DFT results

Within PBE, CrReO4 (Immm, orthorhombic) is found to have a distance from chromium to the furthest atom in its first coordination sphere of 2.103 Å.
A two-dimensional crystal of stannic selenide (SnSe2) (biaxially strained in plane by +1.5%) was studied in PET-OMAD-S (machine-learned potential), where its energy relative to the unstrained structure equals 4.256 meV/atom and its mean normal membrane stress (tension positive) equals 1.050 N/m.
A two-dimensional crystal of GeSc2SeTe3 (biaxially strained in plane by -0.5%) was studied in LDA+SOC (remark: doubtful), where its WF equals 4.92 eV.
Within PET-OMat-S (machine-learned potential), Zn3Cd2MnO6 (P3m1, trigonal) (remark: without LO-TO splitting) is found to have a maximum zone-center phonon frequency (no LO-TO splitting) of 542 cm-1.
AlCuTi2 (P4/mmm, tetragonal) was studied in r2SCAN, where its formation energy from the elements equals -0.25 eV per atom.
BiSbS3 (C2, monoclinic) (+3% (001) biaxial strain, out-of-plane dimension fixed) was studied in PBEsol, where its average nearest-neighbor distance equals 2.557 Å, its shortest bond length from Bi to its first coordination sphere equals 2.626 Å and its distance from bismuth to the furthest atom in its first coordination sphere equals 2.908 Å.
Fe3SSe2 (P4/nmm, tetragonal) (-1.6% equibiaxial strain in (001)) was studied in rev-vdW-DF2, where its ε⊥ (normal to the (001) plane) equals 1.777 %.
In2BrI (Cm) (-2% biaxial strain in the (001) plane) was studied in HSE06@PBE, where its calculated direct band gap equals 1.020 eV.
Sr3O2Te (P-3m1) was studied in WC, where its calculated direct band gap equals 0.340 eV.
SnTiCa2O6 (Fm-3m, cubic) was studied in PBEsol (remark: doubtful), where its CBM effective mass equals 2.08 m_0.
Within PET-OMat-S (machine-learned potential), TaNbP2 (P-6) is found to have a bulk elastic modulus of 143 GPa.
HFeSe2 (Pnnm, orthorhombic) was studied in WC, where its DOS near EF (about ±0.2 eV) equals 0.567 states/eV per atom, its spin polarisation near the Fermi level equals -29.60 % and its largest local spin magnetic moment μ_spin equals 1.102 Bohr magnetons.
Within PBEsol, lanthanum yttriate (LaYO3) (P3m1, trigonal) (pressurized to 5 GPa) is found to have a ΔV/V of -3.558 %.
Within LDA, FeCuI4 (Cm, monoclinic) (-4.5% equibiaxial strain in (001)) is found to have a V/N of 26.0 Å³ per atom.
Within PBE0@PBE, ordered GaTe0.25Se0.75 (P3m1, trigonal) (-1% equibiaxial strain in (0001)) is found to have a calculated band-gap energy of 2.05 eV.
Within r2SCAN, InAgRb2Cl6 double perovskite (-1.5% (001) biaxial strain, out-of-plane dimension fixed) is found to have a CBM effective mass of 0.30 m_0.
Within LDA, ordered Mg0.25Cd0.75O (P3m1, trigonal) (+1% strain applied along the [0001] axis) is found to have a mean transverse strain ε_trans of -0.454 %.
ordered GaSe0.5S0.5 (P-6m2, hexagonal) (under uniaxial strain of -2.4% in the [11-20] direction, other dimensions fixed) was studied in HSE06@PBE, where its calculated band-gap energy equals 1.91 eV.
chalcopyrite silver indium disulfide (-3% (110) biaxial strain, out-of-plane dimension fixed) was studied in PBEsol (remark: without LO-TO splitting), where its maximum zone-center phonon frequency (no LO-TO splitting) equals 340 cm-1.
PbSnSeTe (P4/mmm, tetragonal) (+3% strain applied along the [001] axis) was studied in r2SCAN, where its a-axis lattice constant equals 4.456 Å, its lattice parameter c equals 6.466 Å, its ρ_calc equals 6.886 g/cc, its average nearest-neighbor distance equals 3.151 Å, its shortest bond length from Te to its first coordination sphere equals 3.151 Å and its distance from tellurium to the furthest atom in its first coordination sphere equals 3.233 Å.
CuLaSrO4 (Fmm2, orthorhombic) was studied in r2SCAN, where its V/N equals 13.1 Å³ per atom.
Within SevenNet-0 (machine-learned potential), Ti4ZrHfN6 (C2/m, monoclinic) is found to have a GH of 114.8 GPa, a Young's modulus E in the Hill approximation of 300.8 GPa, a Poisson's ratio (Hill) of 0.310, a polycrystalline longitudinal sound velocity of 7.585 km/s, a speed of sound (shear waves, polycrystal) of 3.978 km/s and a θD^el of 606.8 K.
TaNb3P4 (Pmmm) was studied in MACE-MPA-0 (machine-learned potential), where its formation energy from the elements equals -0.56 eV per atom.
MnCuO2 (C2/m, monoclinic) was studied in PBE+U (remark: not the ground state), where its largest local spin magnetic moment μ_spin equals 3.820 Bohr magnetons. Experimentally, MnCuO2 (C2/m) has an ordered moment of 3.03 μB (for Mn, 4 K, neutron powder diffraction).